- TaW2Al6 (C222, no. 21): EAM (force field) (remark: without LO-TO splitting) highest zone-center phonon 302 cm⁻¹
- NbNiMo4 (Cmmm): DFT (PBEsol) density of states within about 0.2 eV of the Fermi level 1.151 states/eV per atom, shear modulus (Hill average) 76.95 GPa, Young's modulus (Hill average) 208.4 GPa, Poisson's ratio (Hill average) 0.354, longitudinal speed of sound in a polycrystal 5.869 km/s, transverse speed of sound in a polycrystal 2.790 km/s
- LaGaO3 (Imma, no. 74): DFT (PBEsol) volume 12 Å³ per atom; vs experimental value: LaGaO3 (Pnma): volume = 11.74 Å³/atom (diffraction)
- Ba2Mg2AgAu3Zn2 (C2, no. 5): DFT (PBEsol) density of states within about 0.2 eV of the Fermi level 0.443 states/eV per atom
- CoFe (Pmma): HSE12 (remark: not the ground state) density of states within about 0.2 eV of the Fermi level 0.291 states/eV per atom, spin polarisation near the Fermi level -31.55 %, largest spin moment on one atom 3.101 μB; vs experimental value: CoFe (CuZn type, Pm-3m): ordered moment = 3 μB (for Fe, ordered state)
- Lu3TiO (P4/mmm, no. 123), in the Gd3TiO lattice: DFT (PBEsol) mean distance to the nearest neighbour 2.568 Å, mean distance from the Lu site to its 2 nearest neighbours 2.374 Å
- MoGe3S4Se4 (P3m1): SCAN+rVV10 calculated band gap 0.0 eV
- HfFe4Cu (F-43m, no. 216): DFT (LDA) density of states within about 0.2 eV of the Fermi level 0.957 states/eV per atom, spin polarisation near the Fermi level 6.70 %, largest spin moment on one atom 1.308 μB
- W3Se2Te4 (P3m1, no. 156), ε = +1.6% along [1-100], all other strain components zero: r²SCAN+rVV10 electron effective mass 0.43 electron masses
- MgZrCoIn (F-43m, no. 216), in the MgZrIrIn lattice: r²SCAN+rVV10 hole mass (harmonic mean over directions) 1.047 m_e
- Sc2ZrPd (P4/mmm): PET-OMAD-S (machine-learned potential) bulk modulus 81 GPa
- BaSrZn2Sn2 (P-3m1, no. 164), (0001) in-plane biaxial strain of -2.4%: SCAN density of states within about 0.2 eV of the Fermi level 0.296 states/eV per atom